Calculated properties

We ran DFT (LDA) on CaCd2C3N6 (space group C2/m) and found that its volume per atom is 12.8 Å3/atom.
We ran DFT-PBEsol on Au2Ba2Ge4SbSn (space group Amm2, no. 38) and found that its volume per atom is 24.2 Å3/atom.
When barium strontium tantalum oxide (BaSrTa2O6) (space group P4/mmm, no. 123) is calculated with vdW-DF-cx, the volume per atom is 13.4 Å3/atom.
We ran MACE-MPA-0 (machine-learned potential) on rhombohedral perovskite CuLaO3 (-1.2% uniaxial strain along [11-20]) and found that its volume per atom is 11.8 Å3/atom. In experiments on unstrained CuLaO3 (R-3c), the volume is 11.54 Å³/atom (diffraction).
We ran DFT-PBEsol on magnesium mercury zinc sulfide (MgHg2ZnS4) (space group P3m1, no. 156) and found that its volume per atom is 23.1 Å3/atom.
When In2Ga2S3Se (space group Cm) is calculated with rVV10, the volume per atom is 25.7 Å3/atom.
When NaTe (space group C2/m) is calculated with DFT (LDA), the volume per atom is 28.0 Å3/atom.
We ran PET-OMat-S (machine-learned potential) on intermetallic Ru2CuAl (space group Fm-3m, no. 225) and found that its volume per atom is 13.3 Å3/atom.
When Sc4SiO8 (space group C2/m) is calculated with DFT-PBEsol, the volume per atom is 11.2 Å3/atom.
When potassium gold selenide (KAuSe2) (space group P4/mbm, no. 127) (-3% biaxial strain in the (100) plane) is calculated with HISS, the volume per atom is 27.2 Å3/atom. When unstrained KAuSe2 (P4/mbm) is measured, the volume is 27.16 Å³/atom (diffraction).
We ran DFT-PBEsol on calcium silver copper silicide (CaAgCuSi2) (space group I-4m2, no. 119) (at 3 GPa) and found that its volume per atom is 16.7 Å3/atom.
When AlC2CsOS5 (space group P1, no. 1) is calculated with SevenNet-0 (machine-learned potential), the volume per atom is 22.9 Å3/atom.
We ran DFT-HSE06 on intermetallic Sc3Pd2Pt (space group P4/mmm, no. 123) and found that its volume per atom is 17.9 Å3/atom.
We ran DFT-r2SCAN on TaNbV3 (space group Cm) (at 9 GPa) and found that its volume per atom is 14.6 Å3/atom.
We ran MACE-MPA-0 (machine-learned potential) on intermetallic RhZn2In (space group I-4m2, no. 119) and found that its volume per atom is 15.8 Å3/atom.
We ran PET-OMAD-S (machine-learned potential) on intermetallic YRuZn2 (space group I4/mmm, no. 139) and found that its volume per atom is 16.3 Å3/atom.
We ran PET-OMat-S (machine-learned potential) on AlSbTeZn (space group R3m, no. 160) (-1% uniaxial strain along [1-100]) and found that its volume per atom is 29.8 Å3/atom.
We ran HISS on intermetallic NiAu7 (space group Fm-3m, no. 225) and found that its volume per atom is 16.7 Å3/atom.
We ran SevenNet-l3i5 (machine-learned potential) on La2SeSHF (space group P-6m2) (2 + 2 superlattice) and found that its volume per atom is 19.8 Å3/atom.
We ran HISS on gallium selenide (Ga2Se3) (space group I41md, no. 109) and found that its volume per atom is 28.0 Å3/atom. Measurements on Ga2Se3 (Cc) find a volume of 24.56 Å³/atom (diffraction).
We ran MACE-MPA-0 (machine-learned potential) on La6Cu3Ni (space group Amm2) and found that its volume per atom is 26.5 Å3/atom.
We ran OFR2 on TaWAu8 (space group Cmmm) and found that its volume per atom is 16.9 Å3/atom.
When zinc rhodium nickel carbide (ZnRh2NiC) (space group P4/mmm, no. 123) is calculated with DFT-HSE06, the volume per atom is 11.9 Å3/atom.
We ran DFT-PBEsol on MgAgZn2Se4 (space group I-42m) and found that its volume per atom is 23.9 Å3/atom.
We ran DFT-r2SCAN on intermetallic YAgCu (space group I4mm, no. 107) and found that its volume per atom is 19.4 Å3/atom.
When Zn2Pb2Bi3As (space group C2) is calculated with DFT-PBEsol, the volume per atom is 32.8 Å3/atom.
When intermetallic Ta2Nb2NiPd (space group P4mm, no. 99) is calculated with DFT-r2SCAN, the volume per atom is 16.2 Å3/atom.
When lead mercury zinc telluride (Pb4HgZnTe6) (space group P3m1, no. 156) is calculated with DFT-r2SCAN, the volume per atom is 41.2 Å3/atom.
We ran MS1 on BrFOPb2 (space group Cmme, no. 67) and found that its volume per atom is 22.5 Å3/atom.
When ramsdellite O2Ti is calculated with r²SCAN+rVV10, the volume per atom is 11.1 Å3/atom. In experiments on it, the volume is 11.43 Å³/atom (diffraction).
We ran WC on strontium calcium copper arsenide (SrCaCu2As2) (space group P-3m1, no. 164) and found that its volume per atom is 20.8 Å3/atom.
We ran DFT-r2SCAN on cadmium telluride (CdTe) (+0.8% uniaxial strain along [110]) and found that its volume per atom is 35.3 Å3/atom. Measurements on unstrained CdTe (F-43m) find a volume of 34.01 Å³/atom (diffraction).